Calculated properties

DFT-PBEsol gives KLaAsCl (R3m) an average volume per atom of 31.1 Å3/atom. PET-OMat-S (machine-learned potential) predicts that MnFe₂Pd₃ (P4/mmm) (sheared by +3% between the [001] and [100] axes) has a total energy per atom referenced to zero strain of 3.506 meV/atom and a τ_shear of 2.628 GPa. r²SCAN+D4 predicts that HInO₂ (Pmn2₁) ((001) biaxial strain, ε = -2.4%) has a total energy per atom referenced to zero strain of 9.703 meV/atom and a ⟨σ_∥⟩ (tension positive) of -6.300 GPa. DFT (LDA) predicts that Si6C5Ge (Cm) has a density of states N(E) averaged over approximately E_F ± 0.4 eV of 0.082 states/eV per atom. HSE06@PBE gives a free-standing 2D crystal of SnSSe a computed minimum direct band gap of 1.686 eV. DFT-PBE gives SrPbSn2O6 (Pmn21) an electron effective mass m* of 0.71 mₑ. MACE-MPA-0 (machine-learned potential) gives Si₆Ge₅Sn (P3m1) a formation energy per atom of 0.05 eV/atom. GLLB-SC predicts that a free-standing 2D crystal of ordered Sn₀.₅Ge₀.₅Se (biaxial in-plane strain ε = +2.4%) has a computed band gap of 1.94 eV. MACE-MPA-0 (machine-learned potential) gives a free-standing 2D crystal of gallium telluride (biaxial in-plane strain ε = +1.2%) (remark: without LO-TO splitting) a highest Γ-point phonon frequency of 236 1/cm. DFT-PBE gives Ba3TaTi2O9 (P4/mmm) (at 9 GPa) an average volume per atom of 12.8 Å3/atom. DFT (r2SCAN) predicts that Ba2HfPbO6 (P4/mmm) has an average volume per atom of 15.1 Å3/atom. DFT-PBEsol predicts that Mg₄Ag₃Au (Im3̄m) ((001) biaxial strain, ε = -2.25%) has a density of states N(E) averaged over approximately E_F ± 0.2 eV of 0.279 states/eV per atom and a ⟨σ_∥⟩ (tension positive) of -1.437 GPa. DFT-PBEsol predicts that ordered SrZr₀.₅Ti₀.₅O₃ (I4/m) has a computed band gap of 2.67 eV. DFT-PBEsol predicts that RuTe2 (Pa-3) has a frequency of the lowest Γ-point optical mode (negative values denote imaginary frequencies) of 100.9 1/cm. rigid-ion Morse (force field) predicts that rocksalt magnesium oxide has an average volume per atom of 9.5 Å3/atom. In the lab, it shows a volume of 9.34 Å³/atom (diffraction). PET-OMat-S (machine-learned potential) predicts that PdNiGeSi (Pmn2₁) ((100) biaxial strain, ε = -1%) has an average volume per atom of 14.4 Å3/atom.